Calculated properties

* Nb2Pd3Se8 (Pbam, orthorhombic), +2% biaxial strain in the (001) plane: r²SCAN longest distance from Se to its first shell of neighbours 2.692 Å, strain normal to the (001) plane -0.316 %
* Sb (Pm-3m): GGA-PBE elastic constant C44 10.63 GPa
* NiCo3Fe4 (P4/mmm, tetragonal): EAM (force field) elastic constant C44 122.7 GPa
* InK3Cl6 (Fm-3m, cubic), at 3 GPa: GGA-PBEsol electron effective mass 0.45 m_e
* face-centered cubic Ag: GGA-PBE density 10.03 g/cm³, mean distance to the nearest neighbour 2.934 Å, lattice constant a 4.149 Å, mean distance from the Ag site to its 12 nearest neighbours 2.934 Å [experiment: density = 10.492 g/cm³ (polycrystal, 293 K, vacuum-distilled), a = 4.09 Å (fcc, in calcined multiphase oxide composite powder, XRD Rietveld refinement)]
* Co7Cu (P4/mmm, tetragonal), -1.5% biaxial strain in the (001) plane, other dimensions held: GGA-PBEsol density of states within about 0.2 eV of the Fermi level 1.107 states/eV per atom, spin polarisation near the Fermi level -71.37 %, largest spin moment on one atom 1.625 μB
* tetragonal RuSrO3 (I4/mcm, tetragonal), -0.75% uniaxial strain along [100]: GGA-PBEsol lattice constant c 7.927 Å, density 6.627 g/cm³, mean distance to the nearest neighbour 2.083 Å, shortest distance from O to its first shell of neighbours 1.969 Å, longest distance from O to its first shell of neighbours 1.982 Å, mean transverse strain 0.247 % [experiment: unstrained RuSrO3 (orthorhombic, Pnma): density = 6.484 g/cm³]
* TiZrBa2O6 (Pmm2, orthorhombic), at 6 GPa: MACE-MPA-0 (machine-learned potential) volume 13.9 Å³/atom
* cubic AlLaO3, -1% uniaxial strain along [001]: HSE06@PBE calculated band gap 5.06 eV [experiment: unstrained AlLaO3 (rhombohedral perovskite, R-3c): band gap = 5.5 eV (single crystal, 300 K, VUV optical absorption)]
* VMo3Te8 (P-6m2, hexagonal), +1.5% biaxial strain in the (0001) plane: DFT-LDA largest spin moment on one atom 0.880 μB
* Zn2HgCdTe4 (Cm, monoclinic): GGA-PBE volume 32.9 Å³/atom
* RuMnP2 (P21/m, monoclinic), -4.5% biaxial strain in the (100) plane, other dimensions held: PET-MAD-S 1.6 (machine-learned potential) energy relative to the unstrained cell 79.81 meV/atom, mean in-plane stress, positive in tension -26.59 GPa
* SnGe13 (Cm, monoclinic): SevenNet-l3i5 (machine-learned potential) (remark: without LO-TO splitting) highest zone-center phonon 227 cm-1
* Sn2Tl2H5Br (P4/mmm, tetragonal), at 1 GPa: GGA-PBE (remark: doubtful) density of states within about 0.2 eV of the Fermi level 0.075 states/eV per atom
* TiWC2 (P3m1, trigonal): GGA-PBEsol density of states within about 0.4 eV of the Fermi level 0.524 states/eV per atom
* NiPt3Zr4Ge4 (R3m, rhombohedral): GGA-PBEsol hole mass (harmonic mean over directions) 0.507 m_e
* TiGeO4 (F-43m, cubic): GGA-PBEsol (remark: doubtful: it includes the strain energy of another functional's geometry) formation energy -2.29 eV/atom
* cubic perovskite GaLaO3, at 6 GPa: r²SCAN volume 11.4 Å³/atom [experiment: GaLaO3 (Pnma) at ambient pressure: volume = 11.74 Å³/atom (diffraction)]
* Cd2SSe (P3m1): GGA-PBE (remark: without LO-TO splitting) highest zone-center phonon 248 cm-1
* LiNaSb2Se4 (Pmm2, orthorhombic), +2% uniaxial strain along [001], other dimensions held: r²SCAN energy relative to the unstrained cell 1.117 meV/atom, uniaxial stress, positive in tension 0.689 GPa
* ScGa2AlN4 (P3m1), +2.4% biaxial strain in the (0001) plane: GGA-PBE electron effective mass 0.22 m_e
* Ru2PbBaO6 (I-42m, tetragonal): r²SCAN density of states within about 0.2 eV of the Fermi level 0.261 states/eV per atom, spin polarisation near the Fermi level -79.22 %, largest spin moment on one atom 1.380 μB
* MgGe2ZrO5 (P3m1, trigonal), +0.75% biaxial strain in the (0001) plane: r²SCAN+rVV10 (remark: doubtful) electron effective mass 0.68 m_e
* Nb4Ta2C3 (C2/m, monoclinic), C2/m order with 50% unlike pairs: DFT-LDA density of states within about 0.2 eV of the Fermi level 0.340 states/eV per atom